compound	space group	system	functional	remark	result	expt.
cubic Nb3Sn	-	-	rSCAN	-	density of states within about 0.2 eV of the Fermi level 1.350 states/eV per atom	-
Li3Ag3Sn2	Pmm2	under biaxial strain of -1.5% in the (001) plane	DFT-PBE	-	density of states within about 0.2 eV of the Fermi level 0.273 states/eV per atom; energy relative to the unstrained cell 2.526 meV/atom; mean in-plane stress, positive in tension -1.455 GPa	-
Mo2RhPt	Pmm2	under biaxial strain of +1.6% in the (100) plane, other dimensions fixed	RPBE	-	density of states within about 0.2 eV of the Fermi level 0.922 states/eV per atom	-
NbRe3	P4/mmm	-	DFT-PBEsol	-	density of states within about 0.2 eV of the Fermi level 0.892 states/eV per atom; mean Fermi velocity 5.357 10⁵ m/s	-
Pb2FeNbO6	P4/mmm	constrained to the Ba2FeNbO6 lattice	DFT-PBEsol	-	density of states within about 0.2 eV of the Fermi level 0.269 states/eV per atom; spin polarisation near the Fermi level -50.06 %; largest spin moment on one atom 3.438 μB	unstrained PbFe0.5Nb0.5O3 (alloy, rhombohedral perovskite, R3): ordered moment = 2.55 μB (polycrystal, for Fe, 4.2 K, neutron diffraction)
AlSb	Cmcm	uniaxially strained by -1.5% along [010]	DFT-PBE	-	density of states within about 0.2 eV of the Fermi level 0.382 states/eV per atom; energy relative to the unstrained cell 0.447 meV/atom; uniaxial stress, positive in tension -0.421 GPa	-
IrAl	P3m1	under biaxial strain of -3% in the (0001) plane, other dimensions fixed	DFT-PBE	-	density of states within about 0.2 eV of the Fermi level 0.557 states/eV per atom; energy relative to the unstrained cell 39.19 meV/atom; mean in-plane stress, positive in tension -15.76 GPa	-
HgHfNSb	P3m1	-	DFT-PBE	doubtful	density of states within about 0.2 eV of the Fermi level 0.172 states/eV per atom	-
Si2GeSn	P3m1	-	RPBE	-	density of states within about 0.2 eV of the Fermi level 0.191 states/eV per atom	-
Cr3Co3Ge2	P-6m2	-	DFT-PBE	-	density of states within about 0.2 eV of the Fermi level 1.175 states/eV per atom	-
rock-salt HfN	-	-	DFT-PBE	-	density of states within about 0.2 eV of the Fermi level 0.302 states/eV per atom; mean Fermi velocity 10.99 10⁵ m/s; shear modulus (Hill average) 162.6 GPa; Young's modulus (Hill average) 406.2 GPa; elastic constant C11 584.9 GPa; elastic constant C12 112.2 GPa	shear modulus = 174 GPa (rock salt), Young's modulus = 420 GPa (ceramic, 298 K, 5% porosity), C11 = 679 GPa (295 K, neutron scattering), C12 = 119 GPa (295 K, neutron scattering)
fluorite-type CoSi2	-	uniaxially strained by -1% along [111]	DFT (r2SCAN)	-	density of states within about 0.2 eV of the Fermi level 0.328 states/eV per atom; mean Fermi velocity 7.815 10⁵ m/s	-
WGe2	I4/mmm	uniaxially strained by +1.5% along [001]	DFT (r2SCAN)	-	density of states within about 0.2 eV of the Fermi level 0.254 states/eV per atom; mean Fermi velocity 4.805 10⁵ m/s	-
dhcp Pd	-	-	LDA (VWN)	-	density of states within about 0.2 eV of the Fermi level 2.309 states/eV per atom	-
CuO	P42/mmc	-	DFT (r2SCAN)	-	density of states within about 0.2 eV of the Fermi level 0.547 states/eV per atom; mean Fermi velocity 2.996 10⁵ m/s	-
MnFeCo	I4mm	uniaxially strained by -1% along [110]	DFT-PBEsol	doubtful	density of states within about 0.2 eV of the Fermi level 1.384 states/eV per atom; mean Fermi velocity 2.768 10⁵ m/s; spin polarisation near the Fermi level -22.57 %; largest spin moment on one atom 1.449 μB; energy relative to the unstrained cell 0.652 meV/atom; uniaxial stress, positive in tension -2.265 GPa	-
ZrHfSi2	Pmmn	-	DFT (LDA)	-	density of states within about 0.2 eV of the Fermi level 0.417 states/eV per atom	-
IrRhAl6	P-6m2	-	DFT-PBEsol	-	density of states within about 0.2 eV of the Fermi level 0.273 states/eV per atom	-
ZrTi3Si3Ge	Pm	-	DFT (r2SCAN)	-	density of states within about 0.2 eV of the Fermi level 0.278 states/eV per atom	-
MnCo3	P4/mmm	-1% biaxial strain in the (001) plane	DFT-PBE	-	density of states within about 0.2 eV of the Fermi level 0.991 states/eV per atom; mean Fermi velocity 2.351 10⁵ m/s; spin polarisation near the Fermi level -46.04 %; largest spin moment on one atom 3.160 μB; energy relative to the unstrained cell 1.243 meV/atom; mean in-plane stress, positive in tension -1.781 GPa	unstrained Co0.75Mn0.25 (alloy, Fm-3m): ordered moment = 0.6 μB (for Co, average moment)
SbVSe4	P-6m2	-	PBE+D3(BJ)	-	density of states within about 0.2 eV of the Fermi level 0.430 states/eV per atom; spin polarisation near the Fermi level -23.59 %; largest spin moment on one atom 0.965 μB	-
HfTiC	R3m	under biaxial strain of +1% in the (0001) plane	SCAN	-	density of states within about 0.2 eV of the Fermi level 0.608 states/eV per atom; mean Fermi velocity 3.315 10⁵ m/s	-
Cu2TlS2	I4/mmm	-	revPBE	-	density of states within about 0.2 eV of the Fermi level 0.715 states/eV per atom	-
TiS2	P-3m1	-	rev-vdW-DF2	-	density of states within about 0.2 eV of the Fermi level 0.166 states/eV per atom; mean Fermi velocity 3.048 10⁵ m/s	-
antiperovskite Mn3InC	Pm-3m	-	RPBE	-	density of states within about 0.2 eV of the Fermi level 1.051 states/eV per atom; spin polarisation near the Fermi level -51.61 %; largest spin moment on one atom 2.005 μB	-
FeB-type TiSi	Pnma	under biaxial strain of -1.2% in the (100) plane	DFT-PBE	-	density of states within about 0.2 eV of the Fermi level 0.314 states/eV per atom; energy relative to the unstrained cell 4.402 meV/atom; mean in-plane stress, positive in tension -3.448 GPa	-
Ta	Im-3m	-	DFT-PBE	-	density of states within about 0.2 eV of the Fermi level 1.350 states/eV per atom; mean Fermi velocity 5.877 10⁵ m/s	-
Ni	-	-	LAK	-	density of states within about 0.2 eV of the Fermi level 1.081 states/eV per atom; mean Fermi velocity 3.845 10⁵ m/s; spin polarisation near the Fermi level -77.32 %; largest spin moment on one atom 0.809 μB	ordered moment = 0.6 μB (for Ni, reduced to saturation at 0 K)
Fe5Co3PtNi	Amm2	under biaxial strain of -1% in the (001) plane	DFT-PBE	-	density of states within about 0.2 eV of the Fermi level 0.916 states/eV per atom; spin polarisation near the Fermi level -53.98 %; largest spin moment on one atom 2.680 μB	-
TiCu	Amm2	uniaxially strained by -1% along [100]	DFT (r2SCAN)	-	density of states within about 0.2 eV of the Fermi level 0.951 states/eV per atom; energy relative to the unstrained cell 0.619 meV/atom; uniaxial stress, positive in tension -1.188 GPa	-
Fe2Ni	I4/mmm	-	BLYP	-	density of states within about 0.2 eV of the Fermi level 0.747 states/eV per atom; mean Fermi velocity 3.764 10⁵ m/s; spin polarisation near the Fermi level -29.49 %; largest spin moment on one atom 2.481 μB	-
L12 Pd3Fe	Pm-3m	-	PW91	-	density of states within about 0.2 eV of the Fermi level 0.835 states/eV per atom; mean Fermi velocity 2.841 10⁵ m/s; spin polarisation near the Fermi level -48.79 %; largest spin moment on one atom 3.297 μB	ordered moment = 2.72 μB (Cu3Au type, for Fe, ordered state)